Calculated properties

| formula | space group | system | functional | remark | result | measured |
|---|---|---|---|---|---|---|
| ReSSe | P63mc, no. 186 | - | DFT-LDA | - | mean density of states in a window of roughly ±0.2 eV centred on E_F 0.750 states/eV per atom | - |
| calcium carbodiimide (CaCN2) | R-3m, no. 166 | uniaxial strain ε = +2.4% along [11-20] | SCAN | - | hole effective mass m_h* harmonically averaged over directions 0.880 m₀; total energy per atom referenced to zero strain 1.936 meV atom⁻¹; uniaxial tensile stress (negative in compression) 1.811 GPa | - |
| LaRu3GeSi | P6/mmm, no. 191 | - | r2SCAN meta-GGA | - | mean density of states in a window of roughly ±0.4 eV centred on E_F 0.801 states/eV per atom | - |
| fluorite-type purple gold | - | at 8 GPa | rev-vdW-DF2 | - | average volume per atom 17.3 Å³ per atom | AuAl2 (Fm-3m) at ambient pressure: volume = 18.00 Å³/atom (diffraction) |
| 4H-germanium | - | - | GFN1-xTB (tight binding) | - | arithmetic mean of the Voigt and Reuss shear moduli 31.53 GPa; modulus of elasticity (Hill average) 82.23 GPa; elastic stiffness constant C11 115.1 GPa; elastic stiffness constant C12 52.42 GPa; elastic stiffness constant C13 42.05 GPa; elastic stiffness constant C33 126.8 GPa | Ge (Fd-3m): shear modulus = 54.8 GPa; Ge (diamond, Fd-3m): Young's modulus = 136 GPa (isotropic polycrystal average) |
| TaNb3As2P2 | Pmm2 | -1.2% uniaxial strain along [001] | AM05 | - | mean density of states in a window of roughly ±0.2 eV centred on E_F 0.168 states/eV per atom; total energy per atom referenced to zero strain 1.468 meV atom⁻¹; uniaxial tensile stress (negative in compression) -2.420 GPa | - |
| Cd2Bi | P6/mmm, no. 191 | - | DFT (PBE) | - | lowest zone-center optical phonon frequency (negative if imaginary) -38.64 cm⁻¹ | - |
| wurtzite GaN | P63mc | - | DFT (PBEsol) | - | bulk elastic modulus 188 GPa | bulk modulus = 204 GPa (wurtzite) |
| Ir2Cu3Al3 | P-6m2, no. 187 | - | DFT (PBEsol) | - | average volume per atom 14.3 Å³ per atom | - |
| TiSeTe | - | two-dimensional crystal, with the lattice vectors of HfSeTe | r2SCAN meta-GGA | doubtful: the gap is so narrow that the bands may be crossed or inverted | computed smallest valence-to-conduction band gap at the same k-point 0.209 eV | - |
| ScMg3 | Pm-3m, no. 221 | - | AM05 | - | mean density of states in a window of roughly ±0.2 eV centred on E_F 0.903 states/eV per atom; arithmetic mean of the Voigt and Reuss shear moduli 17.06 GPa; modulus of elasticity (Hill average) 45.44 GPa; elastic stiffness constant C11 48.29 GPa; elastic stiffness constant C12 43.46 GPa; elastic stiffness constant C44 45.93 GPa | - |
| GeBi2Te4 | R-3m, no. 166 | at 4.5 GPa | rev-vdW-DF2 | - | relative change in volume ΔV/V_0 -8.880 % | - |
| BaPbSn2O6 | P4/mmm, no. 123 | uniaxial strain ε = +1% along [001] | DFT (PBE) | doubtful | hole effective mass m_h* harmonically averaged over directions 1.477 m₀ | - |
| ReMoO6 | P4/mmm, no. 123 | - | r2SCAN meta-GGA | - | mean density of states in a window of roughly ±0.2 eV centred on E_F 0.157 states/eV per atom | - |
| alpha-MgH2 | P42/mnm | - | PBE0@PBE | - | computed smallest valence-to-conduction band gap at the same k-point 6.521 eV | - |
| La3Ga2Al2Cl | Cm, no. 8 | uniaxial strain ε = +0.8% along [010] | DFT (PBEsol) | - | mean density of states in a window of roughly ±0.4 eV centred on E_F 0.436 states/eV per atom; total energy per atom referenced to zero strain 0.450 meV atom⁻¹; uniaxial tensile stress (negative in compression) 0.850 GPa | - |